DFT results

Co2CuAl2 in R3m, #160
functional: GGA-PBEsol
D_calc: 6.295 g cm⁻³
nearest-neighbor distance averaged over all atoms: 2.468 Å
unit cell dimension a: 2.648 Å
lattice parameter c: 30.66 Å
average nearest-neighbor distance at the 12-coordinate Co site: 2.548 Å

ordered Cd0.5Mg0.5SnO2 in P4mm, #99
functional: rev-vdW-DF2
D_calc: 5.315 g cm⁻³
nearest-neighbor distance averaged over all atoms: 2.173 Å
unit cell dimension a: 4.022 Å
lattice parameter c: 8.461 Å
average nearest-neighbor distance at the 4-coordinate Mg site: 2.017 Å

η-AuSn4 in Ccce, #68
functional: GGA-PBEsol
D_calc: 8.962 g cm⁻³
nearest-neighbor distance averaged over all atoms: 2.861 Å
unit cell dimension a: 6.487 Å
lattice parameter b: 11.77 Å
lattice parameter c: 6.520 Å
average nearest-neighbor distance at the 8-coordinate Au site: 2.874 Å
experimental value: a = 6.516 Å (298 K, Bond X-ray diffractometry, on the paper's own axes); AuSn4 (η, PtSn4 type, Aea2): density 9.2 g/cm³

Al6P4SbAs in Cm, #8
functional: GGA-PBEsol
D_calc: 3.022 g cm⁻³
nearest-neighbor distance averaged over all atoms: 2.396 Å
unit cell dimension a: 6.872 Å
lattice parameter b: 11.91 Å
lattice parameter c: 6.871 Å
lattice angle β of the conventional cell: 109.4 °

Pb2ZrTiO6 in P4mm
functional: GGA-PBEsol
D_calc: 7.965 g cm⁻³
nearest-neighbor distance averaged over all atoms: 2.035 Å
unit cell dimension a: 5.629 Å
lattice parameter c: 4.274 Å
minimum Pb–neighbor distance d_min: 2.515 Å

SnReS4 in P-6m2, #187
functional: PBE+D3(BJ)
D_calc: 6.109 g cm⁻³
nearest-neighbor distance averaged over all atoms: 2.494 Å
unit cell dimension a: 3.414 Å
lattice parameter c: 11.66 Å
average nearest-neighbor distance at the 6-coordinate Sn site: 2.566 Å

SrPbNb2O6 in P4/mmm, #123
functional: GGA-PBEsol
D_calc: 7.328 g cm⁻³
nearest-neighbor distance averaged over all atoms: 2.174 Å
unit cell dimension a: 4.022 Å
lattice parameter c: 8.076 Å
average nearest-neighbor distance at the 6-coordinate Nb site: 2.014 Å

Ga2ZnO4 in R3m, #160
functional: GGA-PBE
D_calc: 5.722 g cm⁻³
nearest-neighbor distance averaged over all atoms: 1.974 Å
unit cell dimension a: 3.215 Å
lattice parameter c: 26.14 Å
avg. 1NN shell distance (Ga site): 2.019 Å
experimental value: Ga2ZnO4 (spinel, Fd-3m): density 6.17 g/cm³ (single crystal)

ordered Ba0.5Sr0.5HfO3 in P4/mmm, #123, 4.5 GPa
functional: r²SCAN
D_calc: 8.156 g cm⁻³

nantokite (CuCl)
functional: GGA-PBEsol
D_calc: 4.428 g cm⁻³
nearest-neighbor distance averaged over all atoms: 2.293 Å
unit cell dimension a: 5.296 Å
average nearest-neighbor distance at the 4-coordinate Cl site: 2.293 Å
experimental value: density 4.15 g/cm³, a = 5.42 Å (ZnS type)

fergusonite LuTaO4 in C2/c, #15
functional: GGA-PBEsol
D_calc: 9.930 g cm⁻³
nearest-neighbor distance averaged over all atoms: 1.955 Å
unit cell dimension a: 6.878 Å
lattice parameter c: 5.010 Å
lattice angle β of the conventional cell: 130.9 °
experimental value: LuTaO4 (phase not stated): density 9.75 g/cm³

HfMoCo2Si2 in Pmn2_1, #31
functional: GGA-PBE
D_calc: 9.224 g cm⁻³
nearest-neighbor distance averaged over all atoms: 2.398 Å
unit cell dimension a: 3.645 Å
lattice parameter b: 6.253 Å
lattice parameter c: 7.084 Å
average nearest-neighbor distance at the 11-coordinate Hf site: 2.762 Å

Sc2GaN3 in Pm
functional: GGA-PBEsol
D_calc: 4.203 g cm⁻³
nearest-neighbor distance averaged over all atoms: 2.018 Å
unit cell dimension a: 5.810 Å
lattice parameter b: 3.347 Å
lattice parameter c: 8.196 Å
lattice angle β of the conventional cell: 90.08 °

ordered Cd0.4Zn0.6S0.6Se0.4 in R3m, #160
functional: GGA-PBEsol
D_calc: 4.955 g cm⁻³
nearest-neighbor distance averaged over all atoms: 2.399 Å
unit cell dimension a: 3.978 Å
lattice parameter c: 49.52 Å
average nearest-neighbor distance at the 4-coordinate Cd site: 2.553 Å

ordered CdSnS1.5Te0.5 in P3m1, #156
functional: GGA-PBEsol
D_calc: 4.953 g cm⁻³
nearest-neighbor distance averaged over all atoms: 2.651 Å
unit cell dimension a: 4.694 Å
lattice parameter c: 12.05 Å
average nearest-neighbor distance at the 4-coordinate Sn site: 2.724 Å

Pb2InSbO6 in P4/mmm, #123
functional: DFT-LDA
D_calc: 9.374 g cm⁻³
nearest-neighbor distance averaged over all atoms: 2.125 Å
unit cell dimension a: 4.037 Å
lattice parameter c: 8.121 Å
average nearest-neighbor distance at the 6-coordinate Sb site: 1.979 Å

GeF4 in I4/mmm, #139
functional: PBE+D3(BJ)
D_calc: 3.721 g cm⁻³
nearest-neighbor distance averaged over all atoms: 1.795 Å
unit cell dimension a: 3.834 Å
average nearest-neighbor distance at the 6-coordinate Ge site: 1.849 Å
experimental value: GeF4 (phase not stated): density 3.148 g/cm³ (78 K)

HgSi4 in Fmmm, #69
functional: GGA-PBEsol
D_calc: 5.564 g cm⁻³
nearest-neighbor distance averaged over all atoms: 2.445 Å
unit cell dimension a: 4.813 Å
lattice parameter b: 5.931 Å
lattice parameter c: 13.09 Å
average nearest-neighbor distance at the 8-coordinate Hg site: 3.080 Å

zinc-blende ZnS in F-43m
functional: r²SCAN
D_calc: 4.141 g cm⁻³
nearest-neighbor distance averaged over all atoms: 2.333 Å
unit cell dimension a: 5.387 Å
minimum Zn–neighbor distance d_min: 2.333 Å
experimental value: density 4 g/cm³ (sphalerite, natural, 1.18 wt% Fe), a = 5.43 Å (zinc blende)

Zr3SSe5 in P3m1, #156
functional: rev-vdW-DF2
D_calc: 5.238 g cm⁻³
nearest-neighbor distance averaged over all atoms: 2.667 Å
unit cell dimension a: 3.747 Å
lattice parameter c: 18.27 Å
average nearest-neighbor distance at the 6-coordinate Zr site: 2.675 Å

hexagonal Mn3Ga
functional: GGA-PBE
remark: not the ground state
D_calc: 8.134 g cm⁻³
nearest-neighbor distance averaged over all atoms: 2.485 Å
unit cell dimension a: 5.146 Å
lattice parameter c: 4.175 Å
average nearest-neighbor distance at the 12-coordinate Ga site: 2.588 Å
experimental value: a = 5.401 Å (powder, X-ray diffraction); Mn3Ga (tetragonal, I4/mmm): density 7184 kg/m³, or 7.184 g/cm³ (300 K, from X-ray cell)

AuCuNiSn in Pmm2
functional: GGA-PBEsol
D_calc: 12.14 g cm⁻³
nearest-neighbor distance averaged over all atoms: 2.633 Å
unit cell dimension a: 4.330 Å
lattice parameter b: 5.491 Å
lattice parameter c: 5.036 Å
average nearest-neighbor distance at the 12-coordinate Au site: 2.792 Å

Ga2InB3N6 in P3m1, #156
functional: GGA-PBE
D_calc: 5.452 g cm⁻³
nearest-neighbor distance averaged over all atoms: 1.706 Å
unit cell dimension a: 2.956 Å
lattice parameter c: 14.92 Å
average nearest-neighbor distance at the 4-coordinate In site: 2.065 Å

cubic PbTiO3
functional: r²SCAN
D_calc: 8.259 g cm⁻³
nearest-neighbor distance averaged over all atoms: 2.131 Å
unit cell dimension a: 3.935 Å
average nearest-neighbor distance at the 12-coordinate Pb site: 2.783 Å
experimental value: a = 3.97 Å (cubic); PbTiO3 (P4mm): density 7.9 g/cm³ (single crystal)